DFT results

Formula & Space group & Case & Theory & Mean atomic volume [Å^3/atom] & experimental value \\
\hline
MoRhP & Pnma & - & r2SCAN+rVV10 & 13.4 & - \\
Mg1 Mn6 Sn6 & P6/mmm & - & r2SCAN & 19.1 & - \\
Ge1 Mn5 & Cmmm & - & r2SCAN+rVV10 & 13.7 & - \\
S1 Ta2 & Pbcm & - & r2SCAN & 17.6 & volume 17.35 Å³/atom (diffraction) \\
As7 Fe1 Ge8 Te20 & Cm & no spin & r2SCAN+rVV10 & 26.7 & - \\
In2 Ni1 Sc2 Sn4 & Cmmm & - & r2SCAN+rVV10 & 21.9 & - \\
Ba15CdTi24O64 & Cm & - & r2SCAN & 14.3 & - \\
ordered W$_{0.9375}$Mo$_{0.0625}$Rh$_3$ & Fmm2 & - & r2SCAN & 14.0 & - \\
Mn1 Pd3 Pt4 & I4/mmm & - & r2SCAN & 15.0 & - \\
Bi4 Hg1 Se7 & C2/m & - & r2SCAN+rVV10 & 28.5 & - \\
β-NaCaAlF$_6$ & - & - & r2SCAN & 12.9 & volume 12.95 Å³/atom (diffraction) \\
Ni2 Sn1 & P6$_3$/mmc & - & BEEF-vdW & 14.3 & - \\